DFT results

Compound	Space group	Case	Functional	Remark	Result	experiment
RuB2	Pmmn	(001) surface	PBEsol	-	workfunction 3.7 eV	-
thortveitite-type In₂Si₂O₇	-	-	r2SCAN	-	O vacancy formation energy E_vac at the surface 3.07 eV	-
La₁₁LuY₁₂O₂₄(O₂)₁₂	Cm	(11-1) face	r2SCAN	-	surface energy 1.0 J/m^2	-
Na₄SeS	P4/mmm	-	the study of doping limits (r2SCAN+rVV10, against HSE06's band edges)	-	EC − EF at the n-type doping limit -0.73 eV; p-type pinning level E_pin − E_VBM 0.60 eV	-
La₂Ir₂Be	C2/c	-	r2SCAN	-	magnetic moment per atom 0.0 μB/atom	-
1T-Gd₂CCl₂	P-3m1	-	r2SCAN+rVV10	-	mass density 5.88 g/cm³; E_hull (compound itself excluded from the hull) 13 meV per atom; cohesive energy of the solid 5.55 eV/atom	-
BaGe	Pnma	-	r2SCAN+rVV10	-	volume 32 Å^3/atom	BaGe (Cmcm): volume 32.45 Å³/atom (diffraction)
Ba₅Ta₄O₁₅	P-3m1	(0001) face	band alignment in G0W0 (on r2SCAN's bands)	-	G₀W₀ ionization energy (IE) of the lowest-energy facet 6.22 eV; E_vac − E_CBM (G_0W_0) 1.15 eV	-
K2AgF4	P21/c	-	r2SCAN	the magnetic order is undecided	largest local moment 0.57 μ_B; saturation magnetisation μ_0M_s 0.09 T	-
MgIn₂S₄	Fd-3m	-	DD-RSH-CAM with spin-orbit coupling	-	calculated band gap 3.3 eV	-
α-GeTe	R3m	-	HSEsol	-	calculated band gap 0.6 eV	band gap 0.6 eV (distorted rock salt)
MgZn₃S₄	P-43m	In(Mg) center	the study of a defect in DD-RSH-CAM (with r2SCAN's lattice and size correction)	-	DD-RSH-CAM donor transition level below the conduction band minimum 0.37 eV; defect acceptor level above the VBM (DD-RSH-CAM) 3.99 eV; deepest defect level from the nearest band edge (DD-RSH-CAM) 0.37 eV	-
Pd4AlSi	Pmc21	-	r2SCAN	-	volume 14 Å^3/atom	-
Pr₅Ge₃O₁₃	P6₃/m	-	HSE06	4f levels left out	calculated band gap 0.0 eV	-
Tl₂SiS₃	P-1	-	r2SCAN+rVV10	-	volume 26 Å^3/atom	-
NbCrSi	P-62m	(10-10) face	r2SCAN	-	surface energy 2.8 J/m^2	-
orthorhombic BaSiO₃	-	-	r2SCAN (on a learned potential's structures, which DFT didn't relax again where its forces were small, with any size correction from that potential's own relaxations)	-	diffusion barrier of interstitial copper along the most favourable path 0.169 eV	-
Zr(SO4)2	Pnma	-	r2SCAN+rVV10	-	bulk modulus B0 90 GPa	-
Mn₂Fe₃Al₄	P-3m1	-	r2SCAN	-	mass density 5.44 g/cm³; E_hull (compound itself excluded from the hull) 49 meV per atom; cohesive energy of the solid 4.10 eV/atom; N(EF) 0.50 per eV per atom	-
Sr3Al2P4	C2/c	-	r2SCAN	-	ion-clamped dielectric constant (r²SCAN) 7.31	-
La₈TiIr₂₄Ga₁₅	Cmm2	-	r2SCAN	-	shear modulus G 89 GPa; Young modulus 229 GPa	-
NaInTe₂	I4/mcm	-	r2SCAN+rVV10	-	elongation of the equilibrium crystal shape 2.26; equilibrium morphology flatness 1; proportion of the equilibrium particle surface occupied by the dominant facet type 35 %; average surface energy of the equilibrium crystal shape 0.324 J/m^2; formation energy E_f of 5 nm NPs -0.644 eV/atom; sphericity of the equilibrium crystal shape 0.88	-
Sr₂RuN₂	I4/mmm	(110) face	r2SCAN+rVV10	-	workfunction 3.2 eV	-
TaBe₃	R-3m	no spin	r2SCAN	-	formation energy from the elements -0.3 eV/atom	-
NdGaSi	I4₁md	-	r2SCAN+rVV10	-	volume 21 Å^3/atom	-
stannite-type Cu₂CdGeTe₄	-	(001) face	r2SCAN	-	r2SCAN-calculated energy of nondissociative adsorption of NH₃ -0.59 eV	-
Sr₄GaSb	Pmn2₁	-	r2SCAN+rVV10	-	shear modulus G 15 GPa; Young modulus 38 GPa	-
TmMg7	Cmcm	(010) surface, sites: 1	RPA, on RPBE's structures	-	H adsorption energy (RPA) -0.20 eV	-
Sc₅Se₆	C2/m	-	r2SCAN	-	mass density 4.82 g/cm³; cohesive energy of the solid 5.13 eV/atom; N(EF) 0.379 per eV per atom	-
LaAgSi2	Cmcm	neutral La vacancy	r2SCAN	-	net moment change per monovacancy (ΔM_vac) 0.00 μ_B	-
Rb₃Mg₂Cl₇	I4/mmm	-	r2SCAN+U, scaled to measurement	-	Mn²⁺ emission energy (r2SCAN+U) 2.15 eV	-
NaSr₃RuO₆	R-3c	-	r2SCAN	-	largest local moment 1.58 μ_B; saturation magnetisation μ_0M_s 0.00 T; E(lowest non-FM order) − E(FM) -22 meV per magnetic atom	-